DFT results

Formula; Symmetry; Case; Functional; Remark; Result; measured
barium titanium oxide (BaTiO3); Amm2; Nb_Ti, Δμ at the growth limit of lowest defect ΔHf; r2SCAN with HSE06 band edges; "further charges may be stable; By its imaginary polar vibration the perfect crystal would distort at 0 K, and these numbers are for the undistorted form"; formation energy ΔEf with the Fermi level at the center of the bandgap -1.32 eV; -
Nb2FePd9; P4/mmm; -; r2SCAN + SOC; -; "magnetocrystalline anisotropy K 0.28 MJ/m³; MAE 0.32 meV per magnetic atom"; -
MgIrIn; Fddd; -; r²SCAN; -; "magnitude of the Ir quadrupole coupling constant 645 MHz; highest ν_NQR(Ir) 330 MHz"; -
Ba4AgAuO6; Cmcm; K_Ba, Wyckoff 8e, fractional coordinates (0.35, 0, 0), defect formation energy minimized over allowed chemical potentials; r2SCAN with HSE06 band edges; further charges may be stable; formation energy ΔEf with the Fermi level at the center of the bandgap -0.36 eV; -
ZrTi4Co; C2/m; -; r2SCAN + SOC; -; Co orbital moment for magnetization along [1 0 −0.11] 0.048 μB; -
ordered GeTe0.5S0.5; P21/m; -; r2SCAN + SOC; The undoped crystal's own electrons and holes change the coefficient by 10 μV/K or more up to 10¹⁸ per cm³ at 600 K and up to 10¹⁹ at 900 K, and the second set's often at heavier doping and lower temperature too. Those values hang on the gap, and on giving electrons and holes the same relaxation time. r2SCAN usually makes a gap too narrow. HSE06 gives these bands a gap of 0.83 eV; "intrinsic thermopower along the third most conductive direction at 600 K 122 μV K⁻¹; intrinsic thermopower along the third most conductive direction at 900 K -28 μV K⁻¹"; -
Rb3Sr3IrO8; R-3m; 193Ir Mössbauer effect; r²SCAN; -; "QS(Ir) -0.24 mm/s; Ir-site Vzz -1.57 ×10²¹ V/m²; quadrupole asymmetry parameter for iridium 0.00"; -
C19H14F3N3; P-1; -; r2SCAN+rVV10 shifted to the HSE06 gap; -; Abbe number 7.4; -
Hg2P2Se6; C2/c; -; r2SCAN+rVV10; -; "Hg-site Vzz -21.1 ×10²¹ V/m²; quadrupole asymmetry parameter for mercury 0.91; magnitude of the Hg quadrupole coupling constant 197 MHz; highest ν_NQR(Hg) 111 MHz"; -
Cs2HgF4; I4/mmm; -; r²SCAN; -; "magnitude of the Hg quadrupole coupling constant 113 MHz; highest ν_NQR(Hg) 56.4 MHz"; -
VMoIrPt; Pmmm; 193Ir Mössbauer effect; r²SCAN; -; "QS(Ir) -0.53 mm/s; Ir-site Vzz -3.20 ×10²¹ V/m²; quadrupole asymmetry parameter for iridium 0.64"; -
Ba2Au6ZnAl; R-3m; -; r²SCAN; -; "Au-site Vzz -21.4 ×10²¹ V/m²; quadrupole asymmetry parameter for gold 0.33"; -
Ga2GeO4; Ama2; -; r²SCAN; -; "one-dimensional rms displacement of Ga atoms at 298 K 0.087 angstrom; one-dimensional rms displacement of Ge atoms at 298 K 0.091 angstrom; one-dimensional rms displacement of O atoms at 298 K 0.110 angstrom"; -
tungsten(IV) oxide (WO2); I41md; -; r²SCAN; -; cell volume per atom 11.2 A^3/atom; WO2 (P21/c): volume 11.09 Å³/atom (diffraction)
Fe2IrPd2Pt2; C2/m; -; r²SCAN; -; "Ir-site Vzz -2.76 ×10²¹ V/m²; quadrupole asymmetry parameter for iridium 0.65; magnitude of the Ir quadrupole coupling constant 54.4 MHz; highest ν_NQR(Ir) 29.0 MHz"; -
Cs8Au3Br4; C2/m; -; HSE06; -; theoretical band gap Eg 0.38 eV; -
Bi4GeTe6S; P-3m1; n-type carriers; r2SCAN + SOC; The undoped crystal's own electrons and holes change the coefficient by 10 μV/K or more up to 10¹⁹ per cm³ at 300 K, up to 10¹⁹ at 600 K and up to 10²⁰ at 900 K, and the second set's often at heavier doping and lower temperature too. Those values hang on the gap, and on giving electrons and holes the same relaxation time. r2SCAN can close a real gap. HSE06 gives these bands a gap of 0.06 eV; "(S²σ/τ)_max at T = 300 K 2.1 ×10¹⁰ W/(m K² s); (S²σ/τ)_max at T = 600 K 8.2 ×10¹⁰ W/(m K² s); (S²σ/τ)_max at T = 900 K 16 ×10¹⁰ W/(m K² s)"; -
Ti4FeCo; P4/mmm; -; r²SCAN; -; "logarithmic volume derivative of the magnetic moment 12.7; bulk modulus B 71.4 GPa"; -
FePd3; Imm2; -; r2SCAN + SOC; -; "orbital magnetic moment of iron with spins along the a axis 0.057 μB; m_orb(Fe) for M ∥ b 0.063 μB"; -
Sc2CoCu; P4/mmm; -; r2SCAN + SOC; -; "orbital contribution to the Sc magnetic moment with spins oriented along the c axis -0.005 μB; orbital magnetic moment of scandium with spins along the a axis -0.005 μB"; -
FeCoAlSi; Pmmm; -; r2SCAN + SOC; -; "magnetocrystalline anisotropy K 0.016 MJ/m³; MAE 0.0044 meV per magnetic atom"; -
La5Rh2Pt2; Cmce; -; r²SCAN; -; "Pt-site Vzz -6.08 ×10²¹ V/m²; quadrupole asymmetry parameter for platinum 0.19"; -
CaFeSi; Cmme; -; r2SCAN+rVV10; -; "orbital-resolved DOS at EF for Ca 3d (eV⁻¹ per Ca atom) 0.082; orbital-resolved DOS at EF for Fe 3d (eV⁻¹ per Fe atom) 0.13; orbital-resolved DOS at EF for Si 3p (eV⁻¹ per Si atom) 0.041"; -
YFe4Zn8; I4/mmm; -; r2SCAN + SOC; -; "magnetocrystalline anisotropy K -0.58 MJ/m³; MAE -0.17 meV per magnetic atom"; -
Y3BeCrS7; P63; -; r²SCAN; -; "mean-field ordering temperature 200 K; θCW -172 K"; -
GdPt4In; F-43m; -; r²SCAN; -; "Pt-site Vzz -30.8 ×10²¹ V/m²; quadrupole asymmetry parameter for platinum 0.00"; -
Ti3FeNi2; Cmmm; -; r2SCAN + SOC; -; MAE 0.036 meV per magnetic atom; -
ordered Mg0.75Zn0.25O; Cmmm; Zn_Mg, Wyckoff position 2a at (0, 0, 0), chemical potentials most favourable to the defect; r2SCAN with HSE06 band edges; -; formation energy ΔEf with the Fermi level at the center of the bandgap 0.17 eV; -
amorphous AlN; -; Se_Al; HSE06; "this method missed its lab check in oxides; a learned potential made the glass"; "spread (1σ) across sites of the vertical defect level above Ev for charge +2 to +1 0.24 eV; spread (1σ) across sites of the vertical defect level above Ev for charge +1 to 0 0.56 eV"; -
V4Ru5Ir; C2/m; -; r²SCAN; -; "Ir-site Vzz -12.4 ×10²¹ V/m²; quadrupole asymmetry parameter for iridium 0.52; magnitude of the Ir quadrupole coupling constant 244 MHz; highest ν_NQR(Ir) 128 MHz"; -
RuIrF6; R-3; 193Ir Mössbauer effect; r²SCAN; -; "QS(Ir) -0.25 mm/s; Ir-site Vzz -1.60 ×10²¹ V/m²; quadrupole asymmetry parameter for iridium 0.00"; -
NiPtAu; I4mm; -; r²SCAN; -; "Pt-site Vzz 3.26 ×10²¹ V/m²; quadrupole asymmetry parameter for platinum 0.00"; -